According to PBE+D3(BJ), ZnCa2As2 (space group I4/mmm, no. 139) has a formation energy of -0.8 eV per atom.
At the rev-vdW-DF2 level, GeSc2SeTe3 (space group R3m, no. 160) shows a formation energy of -0.4 eV per atom.
According to PBE, Al2GaInO6 (space group Cm, no. 8) (remark: doubtful: it includes the strain energy of another functional's geometry) has a formation energy of -2.3 eV per atom.
At the AM05 level, Cu3Au-type MnNi3 shows a formation energy of -0.1 eV per atom.
According to MACE-MPA-0 (machine-learned potential), Nb2MoSi6 (space group C222) has a formation energy of -0.5 eV per atom.
At the MACE-MPA-0 (machine-learned potential) level, MnCaSbBr (space group Pmm2, no. 25) (remark: not the ground state) shows a formation energy of -0.7 eV per atom.
According to PBEsol+D3(BJ), BiLaBaI8 (space group C2, no. 5) (remark: doubtful: it includes the strain energy of another functional's geometry) has a formation energy of -1.7 eV per atom.
At the r²SCAN level, PbSi5C3Ge3 (space group Pm) (remark: doubtful: it includes the strain energy of another functional's geometry) shows a formation energy of 0.2 eV per atom.
According to r²SCAN+rVV10, SnPb3O (space group Pm-3m, no. 221) has a formation energy of -0.3 eV per atom.
According to PBE, HfZr2N3 (space group Immm, no. 71) has a formation energy of -1.8 eV per atom.
According to PET-MAD-S 1.6+D3(BJ) (machine-learned potential), NbTaRb2S6 (space group Fm-3m, no. 225) has a formation energy of -1.3 eV per atom.
According to PBE, GaHgSe2 (space group I-42m, no. 121) has a formation energy of -0.2 eV per atom.
According to r²SCAN, BiRu2LaO6 (space group R32, no. 155) has a formation energy of -1.7 eV per atom.
According to SevenNet-l3i5+D3(BJ) (machine-learned potential), YScF6 (space group P-3m1) has a formation energy of -4.0 eV per atom.
At the PET-OMat-S (machine-learned potential) level, AgNaCl2 (space group P3m1, no. 156) shows a formation energy of -1.3 eV per atom.
At the r²SCAN+rVV10 level, Hg2Si2S3Te3 (space group C2/m, no. 12) (remark: doubtful: it includes the strain energy of another functional's geometry) shows a formation energy of -0.1 eV per atom.
At the PBEsol level, RhSr4SbO8 (space group C2/m, no. 12) shows a formation energy of -2.2 eV per atom.
At the PBEsol level, ordered AuCl0.6Br0.4 (space group Immm, no. 71) shows a formation energy of 0.1 eV per atom.
According to PBEsol, HgPbSe2 (space group P3m1, no. 156) has a formation energy of -0.2 eV per atom.
According to MACE-MPA-0 (machine-learned potential), SnSi5 (space group Imm2, no. 44) has a formation energy of 0.1 eV per atom.
At the PBE+U level, Mn4Ca3BaF16 (space group Cm, no. 8) shows a formation energy of -3.5 eV per atom.
At the PET-OMAD-S (machine-learned potential) level, ordered ZnS0.5Se0.5 (space group R-3m, no. 166) shows a formation energy of -0.5 eV per atom.
At the PBEsol level, La2NiSiTe6 (space group P4/mmm) shows a formation energy of -0.5 eV per atom.
At the SCAN level, Sn2K2Se5 (space group C2/c, no. 15) shows a formation energy of -0.8 eV per atom.
At the r²SCAN level, CuAgAl (space group Imma, no. 74) (remark: doubtful: it includes the strain energy of another functional's geometry) shows a formation energy of 0.1 eV per atom.
According to PW91, GeSiN2O (space group P1, no. 1) (P1 configuration, 52% heteroatomic pairs) (remark: doubtful: it includes the strain energy of another functional's geometry) has a formation energy of -1.0 eV per atom.
At the SevenNet-l3i5 (machine-learned potential) level, Nb3ZrC2N2 (space group P-3m1, no. 164) (P-3m1 configuration, 12% heteroatomic pairs) shows a formation energy of -0.9 eV per atom.
According to optB88-vdW, CoPtCu (space group P3m1) (remark: not the ground state) has a formation energy of 0.0 eV per atom.
According to LDA, lanthanum tantalate (space group Cmc21, no. 36) (remark: doubtful: it includes the strain energy of another functional's geometry) has a formation energy of -3.6 eV per atom.
At the r²SCAN level, ordered Ga0.125Al0.875P (space group Pm, no. 6) shows a formation energy of -0.7 eV per atom.
At the PBE+U level, Mn2Sr3O5F2 (space group I4/mmm, no. 139) shows a formation energy of -3.0 eV per atom.
At the PBE level, C15 Co2Hf (space group Fd-3m, no. 227) (FM state) shows a formation energy of -0.4 eV per atom. In the lab, Co2Hf (Fd-3m) shows a formation enthalpy of -118.2 kJ/mol, or -0.4084 eV/atom (298 K, direct synthesis calorimetry).